Simulation summary

Crystal	Space group	Case	Functional	Remark	Result	experiment
monoclinic FrKBrCl	P2/m, #10	-	r2SCAN meta-GGA	doubtful	reciprocal of the direction-averaged inverse hole effective mass 1.570 m_e	-
orthorhombic TiRu₂RhAl₂	Cmmm, #65	-	vdW-DF3-opt2	-	DOS within ~0.2 eV of EF 0.406 states/eV per atom	-
orthorhombic gallium vanadate (GaVO₄)	Cmcm, #63	-	r2SCAN meta-GGA	-	enthalpy of formation -2.36 eV atom⁻¹	-
cubic Ti₆AlInN₂	Fm3̄m, #225	-	vdW-DF-cx	-	DOS within ~0.4 eV of EF 1.093 states/eV per atom	-
orthorhombic WPd₂	Immm, #71	ε_biax = +1% in the (001) plane	r2SCAN meta-GGA	-	minimum optical phonon frequency ω_min at the Γ point (imaginary modes negative) 110.0 cm^-1	-
cubic Ag₃NbS₄	I4̄3m, #217	-	r²SCAN+rVV10	-	average volume per atom 19.1 Å^3/atom	-
orthorhombic Ta₃V₃Se₄	Amm2, #38	-	r2SCAN meta-GGA	doubtful: it includes the strain energy of another functional's geometry	enthalpy of formation -0.56 eV atom⁻¹	-
K2PtCl6-type Rb₂WCl₆	-	-	r2SCAN meta-GGA	-	density 3.802 g/cm^3; mean nearest-neighbor separation 2.630 Å; lattice constant a 9.971 Å; ⟨d⟩ from the W site to its 6 NNs 2.374 Å	a = 10.02 Å (synchrotron powder X-ray diffraction)
KScO2	P4/nmm	-	B1WC	-	calculated minimum vertical band gap 5.128 eV	-
Ta3W2Mo	Cmmm	-	PET-OMat-S (machine-learned potential)	-	enthalpy of formation -0.14 eV atom⁻¹	-
Ga2BP3	Cmc21	+1.5% uniaxial strain along [010], other dimensions held	r2SCAN meta-GGA	-	low-frequency dielectric constant 11.2	-
LaTiRh2Zn	I-4m2	-	OFR2	-	DOS within ~0.2 eV of EF 0.649 states/eV per atom	-
Sn3As2Se5S	P1	-	PET-OMat-S (machine-learned potential)	-	bulk modulus K 31 GPa	-
orthorhombic B₃N₂P	Imm2, #44	ε_biax = +3.6% in the (100) plane	MACE-MPA-0 (machine-learned potential)	doubtful: it relaxed to a cell whose proportions differ from the given one's by over 8%	strain energy 34.20 meV/atom; ⟨σ∥⟩ (tension positive) 18.98 GPa	-
monoclinic ZnN₂	C2/m, #12	keeping the HgN₂ lattice	HSE06 hybrid DFT	-	calculated minimum vertical band gap 1.446 eV	-
rhombohedral GaGeAs	R3̄m, #166	-	HSE06 hybrid DFT	-	calculated energy gap 0.70 eV	-
orthorhombic InAl₃Sb₄	Pmm2, #25	+1.6% [100] uniaxial strain	DFT (PBEsol)	-	strain energy 1.696 meV/atom; uniaxial stress (tension positive) 1.111 GPa	-
TaRu3AlZn	I4/mmm	-	DFT (PBEsol)	-	transverse sound velocity vt of the polycrystalline aggregate 3.088 km s⁻¹; Debye temperature from elastic constants 425.9 K	-
hexagonal InGaBP₃	P6₃mc, #186	ε_biax = -1% in the (0001) plane	DFT (PBEsol)	without LO-TO splitting	highest Γ-point phonon frequency 681 cm^-1	-
tetragonal LaGa₆	P4/mmm, #123	-	r2SCAN meta-GGA	-	DOS within ~0.2 eV of EF 0.187 states/eV per atom	-
monoclinic MgHgZnCdTe₄	Cm, #8	biaxially strained by -3% in the (010) plane, cell otherwise fixed	HSE06 hybrid DFT	-	calculated minimum vertical band gap 1.551 eV; strain energy 18.55 meV/atom; ⟨σ∥⟩ (tension positive) -3.140 GPa	-
rhombohedral In₂Au₃Sb₅	R3m, #160	-	mTASK	-	DOS within ~0.2 eV of EF 0.462 states/eV per atom	-
trigonal KHgInBr₆	P312, #149	-	r2SCAN meta-GGA	-	minimum optical phonon frequency ω_min at the Γ point (imaginary modes negative) 27.78 cm^-1; average ε∞ 3.388; isotropically averaged refractive index n(λ → ∞) 1.841	-
tetragonal CaLaS₂F	P4/nmm, #129	-	DFT (PBEsol)	-	enthalpy of formation -2.59 eV atom⁻¹	-
orthorhombic SrLi₂SiTe₄	I222, #23	-	DFT-LDA	doubtful: it includes the strain energy of another functional's geometry	enthalpy of formation -0.83 eV atom⁻¹	-
triclinic CaMgTl₂BrCl₅	P1, #1	-	r2SCAN meta-GGA	doubtful: the cells may differ in a second way, such as a distortion that only some of them made, so their differences needn't come from the stated change	calculated energy gap 4.24 eV	-
orthorhombic Ga₂AlP₂As	Imm2, #44	-	SevenNet-0 (machine-learned potential)	-	average volume per atom 21.8 Å^3/atom	-
tetragonal MgHgS₂	P4̄m2, #115	-1% [100] uniaxial strain	revM06	-	calculated energy gap 3.56 eV	-
monoclinic Au₃Sn₆BiSb₂	C2/m, #12	-1.5% [001] uniaxial strain	DFT (PBEsol)	-	average volume per atom 25.4 Å^3/atom	-
hexagonal Sc₃AgZn₃Si₂	P6̄2m, #189	-	DFT (PBEsol)	-	elastic constant C33 183.1 GPa; elastic constant C44 86.16 GPa; Poisson's ratio (Hill) 0.239; polycrystalline longitudinal sound velocity 5.992 km s⁻¹; transverse sound velocity vt of the polycrystalline aggregate 3.507 km s⁻¹; Debye temperature from elastic constants 454.5 K	-
LaAuGa2	R-3m	+1.5% biaxial strain in the (0001) plane	HSE06 hybrid DFT	-	DOS within ~0.2 eV of EF 0.380 states/eV per atom; average band velocity magnitude at EF 6.751 10⁵ m/s; strain energy 5.916 meV/atom; ⟨σ∥⟩ (tension positive) 2.587 GPa	-
monoclinic PdTeSe	P2₁/c, #14	+0.8% [010] uniaxial strain	rVV10	-	average volume per atom 23.9 Å^3/atom	-